r²SCAN+D3(BJ) run on Ruddlesden–Popper O7Sr3Ti2 in I4/mmm finished: volume per atom = 12.8 Å3/atom; vs experiment: volume = 12.92 Å³/atom (diffraction)
r2SCAN meta-GGA run on monoclinic AlGaIn2Se4 in C2 finished: volume per atom = 28.1 Å3/atom
DFT (PBEsol) run on rhombohedral Al4CuSi in R-3m finished: volume per atom = 16.8 Å3/atom
r2SCAN meta-GGA run on monoclinic AlCaCl2F4In in C2 finished: volume per atom = 20.5 Å3/atom
DFT (PBEsol) run on orthorhombic HgPb2SSe2 in Imm2 finished: volume per atom = 25.6 Å3/atom
r2SCAN meta-GGA run on tetragonal MgO3Zn2 in I-4m2, at 4 gigapascals finished: volume per atom = 11.5 Å3/atom
r²SCAN+D3(BJ)-ATM+SOC run on orthorhombic MoTaW2 in Immm finished: volume per atom = 16.2 Å3/atom
HSE06 hybrid DFT run on cubic MgNi4Y in F-43m finished: volume per atom = 14.0 Å3/atom
OFR2 run on orthorhombic F2TeTh in Pmmn, uniaxial strain ε = -0.8% along [001] finished: volume per atom = 18.9 Å3/atom
r2SCAN meta-GGA run on tetragonal MoNb2Ru in P4/mmm finished: volume per atom = 16.2 Å3/atom
BEEF-vdW run on tetragonal CaHg3La2 in P4/mmm finished: volume per atom = 30.2 Å3/atom
DFT (PBEsol) run on tetragonal AlCo2Cr in I4/mmm finished: volume per atom = 11.2 Å3/atom
BLYP run on YVN2 in R-3m finished: volume per atom = 11.7 Å3/atom
DFT-LDA run on trigonal S10Sn3Zr2 in P-3m1 finished: volume per atom = 21.2 Å3/atom
DFT-LDA run on trigonal F6KNaTi in P312, (10-10)-plane biaxial strain: +1% finished: volume per atom = 15.3 Å3/atom
r²SCAN-L run on cubic ClCsO4 in F-43m finished: volume per atom = 20.0 Å3/atom; vs experiment: volume = 21.01 Å³/atom (diffraction)
AM05 run on monoclinic AlB3P4 in Cm, (010)-plane biaxial strain: +1.6% finished: volume per atom = 14.1 Å3/atom
DFT (PBEsol) run on trigonal Au2LaP2Sr in P-3m1 finished: volume per atom = 22.1 Å3/atom
HISS run on orthorhombic Al2GaGeLa2 in Amm2 finished: volume per atom = 23.9 Å3/atom
MS1 run on monoclinic Cd4Mg2SSeTe4 in C2 finished: volume per atom = 28.6 Å3/atom
DFT (PBEsol) run on monoclinic FeNb2Ti2V in C2/m finished: volume per atom = 15.6 Å3/atom
HSE06 hybrid DFT run on AlGa3N2PAs in Cm finished: volume per atom = 15.8 Å3/atom
DFT (PBEsol) run on hexagonal PdPt in P-6m2 finished: volume per atom = 14.8 Å3/atom
DFT (PBEsol) run on SrHg3Ga in I4mm finished: volume per atom = 24.6 Å3/atom
GFN1-xTB (tight binding) run on Sn3Ge in P-4m2 finished: volume per atom = 31.1 Å3/atom
r2SCAN meta-GGA run on hexagonal AsLiSn in P63mc finished: volume per atom = 22.9 Å3/atom
rVV10 run on monoclinic Mo2SeTe3 in Pm, uniaxial strain ε = -3% along [100] finished: volume per atom = 25.7 Å3/atom
DFT-LDA run on cubic AgC4InN4 in P-43m finished: volume per atom = 24.3 Å3/atom
SCAN+rVV10 run on rhombohedral LiSe3Ta in R3c finished: volume per atom = 21.8 Å3/atom
HSE06 hybrid DFT run on tetragonal Cs2Se4TlV in I-42m, uniaxial strain ε = -1.5% along [110] finished: volume per atom = 36.7 Å3/atom
DFT (PBEsol) run on Sc2HfCdC in P4/mmm finished: volume per atom = 18.0 Å3/atom
AM05 run on trigonal Hf2N2Se in P-3m1 finished: volume per atom = 14.6 Å3/atom